At the r2SCAN meta-GGA level, SnAl$_{3}$In$_{2}$Ba$_{5}$ [No. 187] shows an atomic volume of 34 Å^3/atom.

At the r²SCAN+rVV10 level, WTi$_{4}$C$_{5}$ [No. 166] shows an atomic volume of 10 Å^3/atom.

At the r2SCAN meta-GGA level, Mn5Co6Ge [Immm] shows an atomic volume of 11 Å^3/atom.

According to r²SCAN+rVV10, Sn$_{8}$Cd$_{7}$ZrSb$_{8}$As$_{8}$ [No. 1] has an atomic volume of 31 Å^3/atom.

At the r²SCAN+rVV10 level, TlErTe2 [R-3m] shows an atomic volume of 33 Å^3/atom.

According to r2SCAN meta-GGA, BeLiAs [No. 129] has an atomic volume of 14 Å^3/atom. In experiments on BeLiAs (P4/nmm), the volume is 14.57 Å³/atom (diffraction).

At the r2SCAN meta-GGA level, Au$_{16}$Pd$_{40}$Ta$_{8}$N [No. 99] (without spin polarization) shows an atomic volume of 16 Å^3/atom.

At the HSE06 hybrid DFT level, FeSi-type RuSi [No. 198] shows an atomic volume of 13 Å^3/atom.

According to r2SCAN meta-GGA, Ba4PtSn11O16 [Pm] has an atomic volume of 20 Å^3/atom.

According to r2SCAN meta-GGA, PdCd4 [Im-3m] has an atomic volume of 24 Å^3/atom.

At the r2SCAN meta-GGA level, Zr8NbSi7O32 [I-4] shows an atomic volume of 10 Å^3/atom.

According to r2SCAN meta-GGA, RuZnO$_{4}$ [No. 13] has an atomic volume of 11 Å^3/atom.